Ag8SiS6 (Pna21) by B3LYP (remark: it relaxed far from the starting structure) → length of lattice vector a 15.468 Å, b-axis lattice constant 7.827 Å, c lattice constant 10.952 Å; vs experiment: a = 15.024, b = 7.428, c = 10.533 Å (diffraction, on the paper's own axes)
Ag₂MoO₄ (silver molybdenum oxide) (Fd3̄m, cubic) by BLYP → length of lattice vector a 9.586 Å; vs experiment: a = 9.279 Å (cubic)
cotunnite (PbCl₂) (Pnma, orthorhombic) by revTPSS → length of lattice vector a 7.612 Å, b-axis lattice constant 4.550 Å, c lattice constant 9.156 Å; vs experiment: a = 7.605 Å (compiled crystal data, on the paper's own axes)
Ag₈GeS₆ (Pna2₁, orthorhombic) by DFT-HSE06 → length of lattice vector a 15.257 Å, b-axis lattice constant 7.578 Å, c lattice constant 10.705 Å; vs experiment: a = 15.149, b = 7.476, c = 10.589 Å (diffraction, on the paper's own axes)
orthorhombic Sb₂Se₃ (Pnma, orthorhombic) by optB88-vdW → length of lattice vector a 12.117 Å, b-axis lattice constant 4.047 Å, c lattice constant 11.608 Å; vs experiment: a = 11.788, b = 3.979, c = 11.635 Å (300 K, powder XRD, on the paper's own axes)
Re-Al compound Re₂Al (I4/mmm, tetragonal) by BLYP → length of lattice vector a 3.030 Å, c lattice constant 9.778 Å; vs experiment: a = 2.98, c = 9.58 Å (powder)
SrHfO3 (Pnma) by DFT-PBEsol → length of lattice vector a 5.781 Å, b-axis lattice constant 8.127 Å, c lattice constant 5.738 Å; vs experiment: a = 4.069 Å (perovskite, pseudocubic one-formula cell, on the paper's own axes)
Zr-Au compound ZrAu₂ (I4/mmm, tetragonal) by revPBE → length of lattice vector a 3.616 Å, c lattice constant 8.896 Å; vs experiment: a = 3.53 Å (MoSi2 type)
B2 PdAl (Pm-3m) by AM05 → length of lattice vector a 3.040 Å; vs experiment: a = 3.036 Å (β)
wulfenite (PbMoO₄) (I4₁/a, tetragonal) by DFT (LDA) → length of lattice vector a 5.371 Å, c lattice constant 11.711 Å; vs experiment: a = 5.421, c = 12.104 Å (scheelite type)
Sr₂Bi₂O₅ (strontium bismuth oxide) (Pnma, orthorhombic) by DFT-PBEsol → length of lattice vector a 14.244 Å, b-axis lattice constant 6.147 Å, c lattice constant 7.624 Å; vs experiment: a = 14.307 Å (powder XRD, on the paper's own axes)
CsErZnSe3 (Cmcm) by MS2 → length of lattice vector a 4.102 Å, b-axis lattice constant 16.077 Å, c lattice constant 10.794 Å; vs experiment: a = 4.117, b = 15.816, c = 10.857 Å (153 K, diffraction, on the paper's own axes)
Sc-Cu compound ScCu₂ (I4/mmm, tetragonal) by vdW-DF-cx → length of lattice vector a 3.266 Å, c lattice constant 8.254 Å
La2S3 (Pnma) by optB86b-vdW → length of lattice vector a 7.551 Å, b-axis lattice constant 4.140 Å, c lattice constant 15.764 Å; vs experiment: a = 7.66, b = 4.22, c = 15.95 Å (diffraction, on the paper's own axes)
hexagonal ReB₂ by r²SCAN0 → length of lattice vector a 2.884 Å, c lattice constant 7.426 Å; vs experiment: a = 2.9, c = 7.478 Å (diffraction)
SbF₃ (Ama2, orthorhombic) by DFT (LDA) → length of lattice vector a 7.048 Å, b-axis lattice constant 7.128 Å, c lattice constant 4.549 Å; vs experiment: a = 7.26, b = 7.46, c = 4.95 Å (single crystal, single-crystal diffraction, on the paper's own axes)